crystal	symmetry	case	measured	method	remark	result
Si₅C₃Ge₂	R3m	+0.5% biaxial strain in the (0001) plane	-	GGA-PBEsol	-	density of states within about 0.2 eV of the Fermi level 0.228 states/eV per atom
KLaTiNbO₆	F4̄3m	-0.8% uniaxial strain along [111]	-	GGA-PBEsol	-	density of states within about 0.2 eV of the Fermi level 0.208 states/eV per atom; energy relative to the unstrained cell 0.580 meV/atom; uniaxial stress, positive in tension -1.740 GPa
VSnSe₄	P3̄m1	+0.75% uniaxial strain along [11-20]	-	PBE+D3(BJ)	-	volume 22.4 Å³ per atom
GaZr	P-6m2	-	-	PET-MAD-S 1.6 (machine-learned potential)	without LO-TO splitting	top optical phonon 248 cm⁻¹
Rb₂Co₃S₄	Fmmm	-	-	HSE06 hybrid DFT	-	theoretical band gap 2.53 eV
HgZnS₂	P3m1	-	-	GGA-PBEsol	-	density 6.170 g/cm³; mean distance to the nearest neighbour 2.378 Å; lattice constant a 3.949 Å; lattice constant c 6.578 Å; mean distance from the S site to its 4 nearest neighbours 2.440 Å
SnSe₂	P6₃/mmc	-	SnSe2 (P-3m1): formation enthalpy -124.7 kJ/mol (298 K)	PBE+D3(BJ)	-	energy of formation -0.17 eV per atom
Co₃NiSi₈	R3̄m	-1% uniaxial strain along [11-20]	-	GFN1-xTB (tight binding)	-	volume 13.9 Å³ per atom
SiO₂	P6₅22	-0.75% uniaxial strain along [0001]	-	GGA-PBEsol	-	mean transverse strain 0.256 %
GeSi₃	P3m1	-1% biaxial strain in the (10-10) plane	-	DFT-LDA	-	lowest optical phonon at the zone centre (negative if imaginary) 75.69 cm⁻¹
rutile SnO₂	-	+2% biaxial strain in the (110) plane	unstrained SnO2 (P42/mnm): volume 11.91 Å³/atom (diffraction)	SevenNet-0 (machine-learned potential)	-	volume 13.0 Å³ per atom
MnCoB₂	I4̄m2	-	Co0.5Mn0.5B (alloy, Pnma): saturation moment per atom 0.4245 μB (VSM)	GGA-PBE	-	net moment 0.39 μB per atom